We ran r2SCAN on KNbS$_2$ (No. 194) and found that its r2SCAN band gap without spin-orbit coupling is 0.99 eV. We ran r2SCAN on BiInS$_3$ (No. 40) and found that its r2SCAN band gap without spin-orbit coupling is 1.52 eV. When BiInS3 (Pnma) is measured, the band gap is 1.3 eV (film, 500 nm, optical absorption). We ran r2SCAN on LaY3O6 (C2) and found that its r2SCAN band gap without spin-orbit coupling is 4.17 eV. We ran r2SCAN on C5H4Br2S4 (P21/c) and found that its r2SCAN band gap without spin-orbit coupling is 2.43 eV. When Au$_2$Cs$_3$NaP$_2$ (No. 6) is calculated with r2SCAN, the r2SCAN band gap without spin-orbit coupling is 0.99 eV. We ran r2SCAN on Cl$_2$HgSn (No. 166) and found that its r2SCAN band gap without spin-orbit coupling is 1.70 eV. We ran r2SCAN on GeI$_8$In$_2$ (No. 12) and found that its r2SCAN band gap without spin-orbit coupling is 1.82 eV. When C$_{24}$H$_{18}$BrCo$_2$KO$_8$ (No. 2) is calculated with r2SCAN, the r2SCAN band gap without spin-orbit coupling is 2.13 eV. When C9H7NS (P212121) is calculated with r2SCAN, the r2SCAN band gap without spin-orbit coupling is 3.07 eV. When C$_{13}$H$_{21}$NO$_3$ (No. 4) is calculated with r2SCAN, the r2SCAN band gap without spin-orbit coupling is 3.59 eV. When AlPSeZn (No. 160) is calculated with r2SCAN, the r2SCAN band gap without spin-orbit coupling is 2.49 eV. We ran r2SCAN on InLi$_4$S$_8$Y$_3$ (No. 166) and found that its r2SCAN band gap without spin-orbit coupling is 1.63 eV. We ran r2SCAN on SiCl$_2$ (silicon(II) chloride) (No. 15) and found that its r2SCAN band gap without spin-orbit coupling is 2.90 eV. We ran r2SCAN on BeBr$_6$Rb$_4$ (No. 8) and found that its r2SCAN band gap without spin-orbit coupling is 4.58 eV. When Ag6V2O5(AsO4)2 (C2/c) is calculated with r2SCAN, the r2SCAN band gap without spin-orbit coupling is 1.48 eV. We ran r2SCAN on C15H12Cl2N2O3 (Cc) and found that its r2SCAN band gap without spin-orbit coupling is 2.55 eV.